[DFT-LDA] niobium phosphide (space group I4_1md, no. 109), (110)-oriented surface, 3.5 Å film: calculated bandgap energy = 0.0 eV; vs lab value: bulk NbP (I41md): band gap 0 eV (a metal, no gap)
[RPBE] TiS2 (space group P-3m1), sheet, 2 layers: calculated bandgap energy = 0.0 eV; vs lab value: TiS2 (P-3m1): band gap 1.0 eV (film, 1 layer, ARPES)
[DFT-LDA] awaruite (FeNi3): calculated bandgap energy = 0.0 eV
[HSE06@PBE] α-beryllium chloride (space group Ibam, no. 72): calculated bandgap energy = 7.9 eV
[TPSS] Ga2PAs, (100) film, about 8 Å thick ({11-20} on the underlying hexagonal axes): calculated bandgap energy = 1.6 eV
[DFT-LDA] indium(I) iodide (space group Cmcm, no. 63), (100)-oriented surface, 4.7 Å film: calculated bandgap energy = 2.0 eV
[DFT (PBEsol)] chromium(III) telluride (space group R-3, no. 148), (11-20)-oriented surface, 6.8 Å film: calculated bandgap energy = 0.0 eV
[DFT (PBEsol)] nickel trialuminide (space group R-3m, no. 166), (11-20)-oriented surface, 7.1 Å film: calculated bandgap energy = 0.0 eV; vs lab value: bulk NiAl3 (Pnma): band gap 0 eV (metallic, no gap)
[PBE0@PBE] MgTe (space group P63mc), (10-10) surface, 4.0 Å film: calculated bandgap energy = 4.3 eV; vs lab value: bulk MgTe (F-43m): band gap 3.5 eV (quoted in the Experimental column of Table 1)
[DFT (PBEsol)] lithium zinc antimonide (space group P6_3mc, no. 186): calculated bandgap energy = 0.5 eV
[LAK] BaNCSCl (space group P2_1/m, no. 11), (010)-oriented surface, 7.0 Å film: calculated bandgap energy = 4.4 eV
[HSE06@PBE] rock-salt zinc oxide (space group Fm-3m, no. 225), (001)-oriented surface, 17.1 Å film: calculated bandgap energy = 2.6 eV; vs lab value: bulk ZnO (hexagonal, P63mc): band gap 3.35 eV
[r2SCAN meta-GGA] chalcopyrite magnesium silicon nitride: calculated bandgap energy = 4.0 eV; vs lab value: MgSiN2 (Pna21): band gap 5.6 eV (X-ray emission and absorption)
[DFT (PBEsol)] tin germanide SnGe3 (space group P3m1, no. 156), (11-20)-oriented surface, 8.3 Å film, hydrogen-capped: calculated bandgap energy = 1.1 eV
[HSE06 hybrid DFT] In2SeS (space group Cm, no. 8): calculated bandgap energy = 1.3 eV
[DFT-LDA] beta-gallium oxide (space group C2/m, no. 12): calculated bandgap energy = 2.1 eV; vs lab value: band gap 4.8 eV
[PBE+D3(BJ)] magnesium zinc oxide MgZn4O5 (space group Cm, no. 8): calculated bandgap energy = 1.1 eV; vs lab value: Mg0.2Zn0.8O (wurtzite, P63mc): band gap 3.58 eV (film, 300 K, UV-Vis transmittance and reflectance)
[PBE0] Cd4SeS3 (space group P-43m, no. 215): calculated bandgap energy = 2.6 eV
[DFT (PBE)] Na2HgSn intermetallic (space group F-43m, no. 216): calculated bandgap energy = 0.0 eV
[DFT (PBEsol)] Cu2MgSiSe4 (space group Pmn2_1, no. 31): calculated bandgap energy = 0.9 eV
[DFT (PBEsol)] Bi3Se2S (space group P-3m1, no. 164): calculated bandgap energy = 0.0 eV
[DFT-LDA] AlB2-type ZrB2 (space group P6/mmm), (11-20) surface, 7.8 Å film: calculated bandgap energy = 0.0 eV
[HSE06 hybrid DFT] magnesium zinc oxide Mg2ZnO3 (space group Immm, no. 71), (001)-oriented surface, 18.1 Å film: calculated bandgap energy = 2.9 eV
[GLLB-SC] anatase hafnium oxide, (100)-oriented surface, 7.9 Å film: calculated bandgap energy = 7.3 eV; vs lab value: bulk HfO2 (phase not stated): band gap 5.68 eV